## sodium zirconium oxide (Na2ZrO3) [C2/m], spin polarization neglected
r²SCAN+U results
formation enthalpy: -2.9 eV/atom
observed: Na2ZrO3 (C2/c): formation enthalpy -1686 kJ/mol, or -2.913 eV/atom (powder, 298.15 K, hydrofluoric-acid solution calorimetry)

## trifluorosulfonium tetrafluoroborate ((SF3)(BF4)) [I-42m]
r²SCANh results
theoretical smallest direct gap: 7.52 eV
calculated density: 1.59 g cm⁻³
energy above the convex hull of competing phases: 7 meV per atom

## ScZr2 [Immm], spin-orbit: if heavy
isotropic Eliashberg theory in r²SCAN results
isotropic Eliashberg Tc: 8.6 K

## RePt2 [P-3m1], (0001) surface
r²SCAN+rVV10 results
electron work function: 5.1 eV

## Sn3Ge [P2/c], temperature: 300, bands: hse06, doping: 20
Boltzmann transport with scattering in proportion to the density of states (r²SCAN's bands fitted to HSE06's, with spin-orbit coupling) results
p-type Seebeck coefficient S (10²⁰ cm⁻³, 300 K, DOS-proportional scattering): -19 μV K⁻¹

## CaSc4B4ON2 [P3m1]
DFT-r2SCAN results
energy above the convex hull of competing phases: 50 meV per atom
density of states at the Fermi level: 0.14 per eV per atom

## Y2Si7O2 [R-3m]
Slack's formula on r²SCAN's elastic constants results
lattice thermal conductivity at 300 K from the Slack model: 10.6 W/m·K

## AgCuB2Se4 [I-4], temperature: 900, bands: hse06, carriers: electrons, doping: 19
perturbation theory (r²SCAN) results
optical dielectric constant (AMSET input): 8.5

## La4Ge3 [I-43d]
DFT-HSE06 results
theoretical band gap: 0.0 eV

## Ba3Si4C2 [I4/mcm]
r²SCAN+rVV10 results
calculated density: 3.80 g cm⁻³
energy above the convex hull of competing phases: 129 meV per atom
E_coh: 4.92 eV/atom

## h-magnesium monoxide
DFT-r2SCAN results
shear modulus G: 68 GPa
Young's modulus of elasticity: 175 GPa
observed: MgO (Fm-3m): shear modulus 130.8 GPa, Young's modulus 332 GPa (polycrystal)

## PdCd [P63/mmc]
DFT-r2SCAN results
volume: 17 Å3/atom
observed: PdCd (P4/mmm): volume 16.64 Å³/atom (diffraction)

## Ga3OCl5 [P-1], (01-1) surface
r²SCAN+rVV10 results
surface energy: 0.1 J/m2

## K2PdC2 [P-3m1]
DFT-HSE06 results
theoretical smallest direct gap: 2.29 eV
observed: smallest direct gap 2.55 eV (powder, diffuse reflectance)

## NdDyBiO4Br [P4mm]
DFT-r2SCAN results
formation enthalpy: -2.8 eV/atom

## Cu3Sc2GaO6 [P63/mcm]
r²SCAN+U results
calculated density: 5.08 g cm⁻³
energy above the convex hull of competing phases: 30 meV per atom